First-principles data

HSE06 gives β-BiAsO4 a calculated direct band gap of 4.55 eV and a calculated band gap with SOC of 3.84 eV.
HSE06 gives orthorhombic SrAl2SiO3N2 (P2_12_12_1) a calculated direct band gap of 5.29 eV.
HSE06 predicts that tetragonal Cd4ZnTe5 (I-4) has a calculated direct band gap of 1.63 eV. In experiments on Cd4ZnTe5 (alloy, F-43m), the band gap is 1.57 eV (300 K, optical transmission cut-on).
HSE06 gives trigonal CeMo2O8 (P-3m1) a calculated direct band gap of 3.69 eV.
HSE06 predicts that tetragonal Li2BaSnTe4 (I-42m) has a calculated direct band gap of 1.27 eV, a calculated band gap with SOC of 1.26 eV, a theoretical density of 4.80 g/cm³ and a decomposition energy (negative if stable) of -11 meV atom⁻¹.
HSE06 gives trigonal CaSiTeO6 (P312) a calculated direct band gap of 5.91 eV, a theoretical density of 4.55 g/cm³ and a decomposition energy (negative if stable) of 14 meV atom⁻¹.
HSE06 gives orthorhombic RbGeB3O7 (Pna2_1) a calculated direct band gap of 6.70 eV and a calculated band gap with SOC of 6.70 eV.
HSE06 gives orthorhombic MgSnO3 (Pna2_1) a calculated direct band gap of 4.19 eV and a theoretical density of 5.89 g/cm³.
HSE06 gives tetragonal NaAlTe2 (I4/mcm) a calculated direct band gap of 2.06 eV.
HSE06 gives PbCu2O2 (C2/c) a calculated direct band gap of 1.72 eV and a calculated band gap with SOC of 1.47 eV. Experiment gives PbCu2O2 (C2/c) a band gap of 1.7 eV (powder, optical measurement).
HSE06 predicts that trigonal K2SO3 (P-3m1) has a calculated direct band gap of 6.57 eV.
HSE06 predicts that orthorhombic Cu2SnSe2S (Cmc2_1) has a calculated direct band gap of 0.44 eV.
HSE06+D3 gives Mg(OH)Cl (P63mc) a calculated direct band gap of 6.03 eV, a theoretical density of 2.60 g/cm³ and a decomposition energy (negative if stable) of 24 meV atom⁻¹.
r2SCAN+U gives trigonal MnTi2S6 (P-3m1) a calculated direct band gap of 0.79 eV.
HSE06 gives orthorhombic BaPbHf2O6 (Imm2) a calculated direct band gap of 5.12 eV, a theoretical density of 9.15 g/cm³ and a decomposition energy (negative if stable) of 21 meV atom⁻¹.
HSE06 predicts that orthorhombic Y3InO6 (Cmc2_1) has a calculated direct band gap of 4.14 eV and a calculated band gap with SOC of 4.03 eV. As measured, Y1.5In0.5O3 (alloy, Ia-3) has a band gap of 4.7 eV (film, UV-vis transmission).
HSE06 gives monoclinic Li2SnSe3 (C2/m) a calculated direct band gap of 1.62 eV and a calculated band gap with SOC of 1.40 eV.
r2SCAN predicts that trigonal Mg6N3I2Br (P-3m1) has a calculated direct band gap of 1.17 eV.
HSE06 gives orthorhombic RbNbB2O6 (Pmn2_1) a calculated direct band gap of 5.07 eV.
HSE06 predicts that B3 AlAs has a calculated direct band gap of 2.85 eV, a theoretical density of 3.69 g/cm³ and a decomposition energy (negative if stable) of -615 meV atom⁻¹. Experiment gives AlAs (F-43m) a smallest direct gap of 3.13 eV (Γ point) and a density of 3.76 g/cm³ (zincblende).
HSE06 gives cubic La3Au3Bi4 (I-43d) a calculated direct band gap of 0.77 eV and a calculated band gap with SOC of 0.46 eV.
HSE06 predicts that orthorhombic BaAg2SiTe4 (I222) has a calculated direct band gap of 0.18 eV.
HSE06+D3 predicts that tetragonal AgBiCr2O8 (I-4) has a calculated direct band gap of 2.68 eV, a theoretical density of 6.20 g/cm³ and a decomposition energy (negative if stable) of 56 meV atom⁻¹.
r2SCAN predicts that tetragonal Er2O2Te (I4/mmm) (remark: 4f levels left out) has a calculated direct band gap of 2.69 eV.
HSE06 predicts that orthorhombic CaSn2O5 (Cmcm) has a calculated direct band gap of 3.29 eV.
HSE06 predicts that orthorhombic K5NbO5 (Pbcm) has a calculated direct band gap of 2.85 eV.
r2SCANh predicts that orthorhombic BaNb2O6 (Pmma) has a calculated direct band gap of 3.77 eV, a calculated band gap with SOC of 3.15 eV, a theoretical density of 5.52 g/cm³ and a decomposition energy (negative if stable) of 36 meV atom⁻¹. Measurements on BaNb2O6 (C2221) find a band gap of 3.84 eV (powder, diffuse reflectance) and a band gap of 3.77 eV (powder, diffuse reflectance). Measurements on BaNb2O6 (orthorhombic) find a density of 5.44 g/cm³ (298 K).
PBEsol predicts that monoclinic Dy2MgTiO6 (P2_1/c) (remark: 4f levels left out) has a calculated direct band gap of 3.49 eV and a calculated band gap with SOC of 3.32 eV.
HSE06 predicts that tetragonal MgHgZn2S4 (I-42m) has a calculated direct band gap of 2.68 eV.
HSE06 predicts that monoclinic Ba2SiTe4 (P2_1) has a calculated direct band gap of 2.01 eV and a calculated band gap with SOC of 1.75 eV.
r2SCAN+U+rVV10 predicts that monoclinic Cu2(PO4)F (C2/c) has a calculated direct band gap of 2.30 eV.
HSE06 gives VF3 (R-3c) a calculated direct band gap of 2.88 eV.